In experiments on LiFePO4 (Pnma), the formation enthalpy is -1616 kJ/mol, or -2.393 eV/atom (triphylite, 298 K). Calculations on lithium ferrophosphate (LiFePO₄) (space group Pnma) with r²SCAN yield a ΔH_f of -2.22 eV/atom.

Experiment gives Sc5Pb3 (P63/mcm) a formation enthalpy of -490.4 kJ/mol (high-temperature direct synthesis calorimetry). Calculations on Sc5Pb3 (space group P63/mcm) with SCAN yield a ΔH_f of -0.69 eV/atom.

Calculations on Cs₂Ba₃(P₂O₇)₂ (space group P2₁2₁2₁) with vdW-DF3-opt2 yield a ΔH_f of -2.77 eV/atom.

With DFT-LDA, we obtain for (NH4)6Sb4(SO4)3F12 (space group P3) a ΔH_f of -1.49 eV/atom.

With PBE+D3, we obtain for Mn3Ta2O8 (space group I41/a) (remark: D3 may have made this false) a ΔH_f of -2.22 eV/atom.

With optB86b-vdW, we obtain for T′-Nd2CuO4 (space group I4/mmm) a ΔH_f of -2.75 eV/atom.

Calculations on defect chalcopyrite mercury selenogallate with LAK yield a ΔH_f of -0.56 eV/atom.

With vdW-DF2, we obtain for K3B6O10Cl (space group R3m) a ΔH_f of -2.58 eV/atom.

Calculations on h-lutetium manganite (space group P6₃cm) with HSE yield a ΔH_f of -2.85 eV/atom.

With HSE06+D3, we obtain for Y₂Mo₄O₁₅ (space group P2₁/c) (remark: D3 may have made this false) a ΔH_f of -2.41 eV/atom.

In the lab, Li2MoO4 (R-3) shows a formation enthalpy of -363.36 kcal/mol (298 K). With revPBE, we obtain for Li2MoO4 (space group R-3) a ΔH_f of -2.12 eV/atom.

Calculations on Pb₂V₂O₅(SeO₃)₂ (space group P1̄) with BLYP yield a ΔH_f of -1.62 eV/atom.

Calculations on BaNd₂ZnO₅ (space group I4/mcm) with B3LYP yield a ΔH_f of -3.00 eV/atom.

With r²SCAN+D4, we obtain for MgGa2S4 (space group C2/c) a ΔH_f of -1.10 eV/atom.

Calculations on HoAu₂ (space group I4/mmm) with optB88-vdW yield a ΔH_f of -0.96 eV/atom.

With r²SCAN+rVV10, we obtain for Heusler Fe₂VSn a ΔH_f of 0.01 eV/atom.